First-principles data

With vdW-DF-C09, we obtain for MgGeN2 [R-3m] ((0001) biaxial strain, ε = -2%) (remark: without LO-TO splitting) a top optical phonon of 690 cm-1.
With PBE+D3(BJ), we obtain for AlAuCl4 [C2/m] (at 1 GPa) a lattice constant a of 11.32 Å, a lattice constant b of 3.424 Å, a lattice constant c of 6.940 Å, a density of 4.638 g/cm³, a mean distance to the nearest neighbour of 2.387 Å and a shortest distance from Al to its first shell of neighbours of 2.305 Å.
With DFT (PBEsol), we obtain for SnSi2 [I-4m2] ((001) biaxial strain, ε = -1.5%) a lattice constant a of 4.039 Å, a lattice constant c of 17.66 Å, a density of 4.032 g/cm³, a mean distance to the nearest neighbour of 2.472 Å, a shortest distance from Sn to its first shell of neighbours of 2.549 Å and a longest distance from Sn to its first shell of neighbours of 2.560 Å.
Calculations on Ti2S3Se [P3m1] with rev-vdW-DF2 yield a density of states within about 0.2 eV of the Fermi level of 0.213 states/eV per atom.
Calculations on Hf [Fm-3m] with DFT (PBEsol) yield a bulk modulus of 109 GPa. Experiment gives Hf (hcp, P63/mmc) a bulk modulus of 109 GPa.
Calculations on Ba2HfZrAs4 [P4mm] with MACE-MPA-0 (machine-learned potential) yield an energy of formation of -0.97 eV/atom.
With DFT (PBE), we obtain for rock-salt PbTe [Fm-3m] (+0.5% axial strain in the [001] direction) an energy relative to the unstrained cell of 0.278 meV/atom and a uniaxial stress, positive in tension of 0.518 GPa.
With DFT (PBE), we obtain for MnFe2Co8Ni [Cmm2] (-3.6% biaxial strain in the (001) plane, other dimensions held) a mean distance to the nearest neighbour of 2.409 Å, a shortest distance from Mn to its first shell of neighbours of 2.427 Å and a longest distance from Mn to its first shell of neighbours of 2.510 Å.
Calculations on CoS [P4/nmm] (on the lattice of FeS) with LDA (VWN) yield a net moment of 0.12 μB/atom.
Calculations on ZnAgLuP2 [P3m1] (-1% axial strain in the [0001] direction) with HSE06@PBE yield a calculated band gap of 0.97 eV.
Calculations on AlGaZnO4 [Imma] ((001) biaxial strain, ε = +2.4%) with DFT (PBEsol) yield a volume of 10.1 Å³/atom.
Calculations on Ta6Ni6C [Fd-3m] with DFT (PBE) yield a lattice constant a of 11.19 Å.
Calculations on Cd2Mg2Se3Te [P3m1] ((0001) biaxial strain, ε = +3.6%) with DFT-LDA yield a calculated smallest direct gap of 0.710 eV.
With DFT (PBE), we obtain for V6SiAs [Pm-3] (-0.5% axial strain in the [001] direction) a density of states within about 0.2 eV of the Fermi level of 1.055 states/eV per atom, an energy relative to the unstrained cell of 0.243 meV/atom and a uniaxial stress, positive in tension of -1.279 GPa.
Calculations on cubic perovskite CaSnO3 [Pm-3m] with PW91 yield a volume of 13.4 Å³/atom. Measurements on it find a volume of 12.28 Å³/atom (diffraction).
With r2SCAN meta-GGA, we obtain for wurtzite SiGe [P63mc] a lowest optical phonon at the zone centre (negative if imaginary) of 79.43 cm⁻¹.
Calculations on Ti3C2Sn MAX phase with DFT (PBEsol) yield a density of states within about 0.4 eV of the Fermi level of 0.328 states/eV per atom.
Calculations on SrPSe3 [P21/c] with DFT (PBE) yield a volume of 27.8 Å³/atom. As measured, it has a volume of 26.68 Å³/atom (diffraction).
Calculations on HfSiC2 [P3m1] with r2SCAN meta-GGA (remark: doubtful) yield a static permittivity of 16.4.
Calculations on BaReO3 [P63/mmc] with PET-OMat-S (machine-learned potential) yield an elastic constant C11 of 128.7 GPa, an elastic constant C12 of 48.25 GPa, an elastic constant C13 of 42.52 GPa, an elastic constant C33 of 164.2 GPa and an elastic constant C44 of -7.48 GPa.
With DFT (PBE), we obtain for SbNbTe5 [Pm] a mean distance from the Sb site to its 6 nearest neighbours of 3.138 Å.
With MACE-MPA-0 (machine-learned potential), we obtain for B-type Sc2O3 [C2/m] a volume of 11.4 Å³/atom. Measurements on Sc2O3 (Ia-3) find a volume of 11.80 Å³/atom (diffraction).
With CHGNet 0.3.0+D3(BJ) (machine-learned potential), we obtain for SiO2 [C2] a volume of 17.1 Å³/atom. When SiO2 (P3221) is measured, the volume is 12.55 Å³/atom (diffraction).
Calculations on TlInBi2F8 [Cm] (+0.5% uniaxial strain along [100]) with DFT (PBE) yield a volume of 22.4 Å³/atom.
Calculations on antifluorite Be2Si ((001) biaxial strain, ε = +0.5%) with DFT (PBEsol) yield a volume of 12.2 Å³/atom.
Calculations on AlB3P4 [P-43m] (+1% axial strain in the [111] direction) with DFT (PBEsol) yield a volume of 13.8 Å³/atom.
With revTPSS, we obtain for Cr2Au6O8BrCl [P4mm] (remark: doubtful: it includes the strain energy of another functional's geometry) an energy of formation of -0.31 eV/atom.
Calculations on CuMnS2 [R-3m] with DFT (PBE) (remark: not the ground state) yield a density of 4.885 g/cm³, a mean distance to the nearest neighbour of 2.491 Å, a lattice constant a of 3.531 Å, a lattice constant c of 17.25 Å and a mean distance from the S site to its 6 nearest neighbours of 2.494 Å.
With GW (G0W0@PBEsol), we obtain for cubic TiBaO3 a calculated band gap of 3.18 eV. Experimentally, it has a band gap of 3.41 eV (thermal gap from high-temperature equilibrium conductivity (above 600 C), conductivity minimum vs PO2).
Calculations on Sr2BaO3 [P-3m1] (-1% axial strain in the [0001] direction) with rigid-ion Morse (force field) (remark: without LO-TO splitting) yield a top optical phonon of 454 cm-1.
Calculations on VMoC [P3m1] with SevenNet-l3i5 (machine-learned potential) yield a bulk modulus of 203 GPa.
Calculations on NiCo5Ta2Ti2 [P4mm] with DFT (PBEsol) yield a density of states within about 0.2 eV of the Fermi level of 1.111 states/eV per atom, a spin polarisation near the Fermi level of -6.59 % and a largest spin moment on one atom of 1.056 μB.